| Crystal | Space group | experiment | Functional | Remark | Result |
|---|---|---|---|---|---|
| AgErSe2 | P212121, #19 | - | HSE06 | 4f levels left out | calculated direct gap Eg^dir 2.03 eV |
| RbCdSbBr6 | P312 | - | r2SCAN+rVV10 | - | calculated direct gap Eg^dir 3.19 eV; bandgap calculated with spin–orbit coupling (SOC) 2.91 eV |
| NaNp3O12Rb2 | R-3m, #166 | - | HSE06 | - | calculated direct gap Eg^dir 2.72 eV; bandgap calculated with spin–orbit coupling (SOC) 2.31 eV; calculated spin-orbit-corrected direct band-gap energy 2.31 eV |
| Cs2NaCeF6 | Fm-3m | - | r2SCAN+U | - | calculated direct gap Eg^dir 2.38 eV |
| TlYTe2 | R-3m | - | HSE06 | - | calculated direct gap Eg^dir 1.90 eV; bandgap calculated with spin–orbit coupling (SOC) 0.88 eV; calculated spin-orbit-corrected direct band-gap energy 1.71 eV |
| GdMoO4Cl | C2/m | - | HSE06 | - | calculated direct gap Eg^dir 4.27 eV |
| Rb2AgFeBr6 | Fm-3m | - | HSE06 | - | calculated direct gap Eg^dir 1.60 eV |
| Ba3Nb2NiO9 | P-3m1, #164 | - | GW (G₀W₀@r2SCAN) | - | calculated direct gap Eg^dir 3.91 eV; bandgap calculated with spin–orbit coupling (SOC) 3.75 eV; Z(VBM) 0.68; quasiparticle residue at the bottom of the conduction band 0.78 |
| CLiO7PSn | P21/m, #11 | - | r²SCAN | - | calculated direct gap Eg^dir 4.28 eV; bandgap calculated with spin–orbit coupling (SOC) 4.20 eV |
| Br4CuKTl | P21/m, #11 | - | HSE06 | - | calculated direct gap Eg^dir 1.45 eV; bandgap calculated with spin–orbit coupling (SOC) 1.35 eV |
| Ga2NiO4 | R3m, #160 | Ga2NiO4 (alloy, Fd-3m): band gap 3.8 eV (film, spectroscopic ellipsometry) | HSE06 | - | calculated direct gap Eg^dir 2.95 eV |
| Br4GaK2Tl | P2/m, #10 | - | HSE06 | - | calculated direct gap Eg^dir 3.90 eV; bandgap calculated with spin–orbit coupling (SOC) 3.79 eV; calculated spin-orbit-corrected direct band-gap energy 3.79 eV |
| C2Sr-II | - | - | GW (G₀W₀@r2SCAN) | - | calculated direct gap Eg^dir 4.98 eV; Z(VBM) 0.77; quasiparticle residue at the bottom of the conduction band 0.83; bandgap calculated with spin–orbit coupling (SOC) 4.61 eV; calculated spin-orbit-corrected direct band-gap energy 4.98 eV |
| CaO5Se2 | C2/c, #15 | - | r²SCAN | - | calculated direct gap Eg^dir 4.04 eV |
| Mn2NiO12P3 | C2, #5 | - | HSE06 | - | calculated direct gap Eg^dir 2.30 eV |
| AsSe2 | P21, #4 | - | HSE06 | - | calculated direct gap Eg^dir 1.43 eV; bandgap calculated with spin–orbit coupling (SOC) 1.35 eV |